Computed values

Task: estimate the DFT-r2SCAN result for InTaO₄ (Cmmm).
Answer: volume per atom 12 Å³ per atom
In experiments on InTaO4 (P2/c), the volume is 11.98 Å³/atom (diffraction).

Q: What does DFT-PBE give for ZrSi₂O₆ (C2) (+1% [100] uniaxial strain)?
A: The volume per atom is 16 Å³ per atom.

Q: What does PET-MAD-S 1.6 (machine-learned potential) give for PdS₂ (P3̄m1) (at 3 GPa)?
A: The volume per atom is 17 Å³ per atom.
Measurements on PdS2 (Pbca) at ambient pressure find a volume of 18.99 Å³/atom (diffraction).

Q: What does DFT-PBEsol give for Ca2MnNiO6 (P4/mmm)?
A: The volume per atom is 10 Å³ per atom.

Q: What does DFT-PBE give for MoPb₂ (P6₂22)?
A: The volume per atom is 23 Å³ per atom.

Q: What does DFT-PBEsol give for InGa₂AlO₆ (R3) (-1.5% [11̄00] uniaxial strain)?
A: The volume per atom is 10 Å³ per atom.

Task: estimate the TPSS result for body-centered cubic Mo (at 5 GPa).
Answer: volume per atom 15 Å³ per atom
In experiments on Mo (Im-3m) at ambient pressure, the volume is 15.59 Å³/atom (diffraction).

Q: What does DFT-PBEsol give for Mg₃NiSi₂O₈ (Pmc2₁)?
A: The volume per atom is 10 Å³ per atom.

Task: estimate the DFT-PBE result for Ni3Zn2Al (P4/mmm) (+1.2% uniaxial strain along [110]).
Answer: volume per atom 12 Å³ per atom

Task: estimate the RPBE result for rhombohedral Ba₂BiTaO₆.
Answer: volume per atom 17 Å³ per atom

Task: estimate the GFN1-xTB (tight binding) result for Si2CN4 (Aea2).
Answer: volume per atom 14 Å³ per atom

Q: What does DFT-PBE give for Cu₄InAu₃Sn₄ (P4mm)?
A: The volume per atom is 20 Å³ per atom.

Q: What does PET-OMat-S (machine-learned potential) give for ZrCrN2 (P-6m2) (remark: not the ground state)?
A: The volume per atom is 13 Å³ per atom.

Q: What does PET-OMAD-S (machine-learned potential) give for ScGaP₂O₈ (P4̄) (-2% isotropic strain within the (001) plane)?
A: The volume per atom is 17 Å³ per atom.

Task: estimate the DFT-PBEsol result for SnGeN₂ (Ima2) (-2.25% isotropic strain within the (001) plane).
Answer: volume per atom 13 Å³ per atom

Q: What does PET-OMat-S (machine-learned potential) give for Cr₂CO (R3̄m) (remark: not the ground state)?
A: The volume per atom is 10 Å³ per atom.

Task: estimate the SevenNet-l3i5+D3(BJ) (machine-learned potential) result for half-Heusler YPtSb.
Answer: volume per atom 23 Å³ per atom
Experiment gives YPtSb (F-43m) a volume of 23.05 Å³/atom (diffraction).

Q: What does DFT-PBE give for WSe₃ (P4̄2₁m)?
A: The volume per atom is 44 Å³ per atom.

Task: estimate the MACE-MPA-0 (machine-learned potential) result for MgZnO₂ (C2) (+0.75% [010] uniaxial strain).
Answer: volume per atom 12 Å³ per atom

Q: What does PET-MAD-S 1.6 (machine-learned potential) give for In₄GaP₃As₂ (R3m) (+2.4% isotropic strain within the (0001) plane)?
A: The volume per atom is 27 Å³ per atom.

Q: What does GFN1-xTB (tight binding) give for MoSSe (P3m1) (remark: doubtful: it relaxed to a cell whose proportions differ from the given one's by over 8%)?
A: The volume per atom is 19 Å³ per atom.

Q: What does DFT-PBEsol give for Pd₂Ni₅ (R3̄m) (spin-unpolarized)?
A: The volume per atom is 12 Å³ per atom.

Task: estimate the MACE-MPA-0 (machine-learned potential) result for Si₇C₄Ge₃ (Imm2) (-3.6% isotropic strain within the (001) plane).
Answer: volume per atom 14 Å³ per atom

Q: What does DFT-PBE give for α-KHF2 (I4/mcm)?
A: The volume per atom is 14 Å³ per atom.
Experiment gives it a volume of 13.68 Å³/atom (diffraction).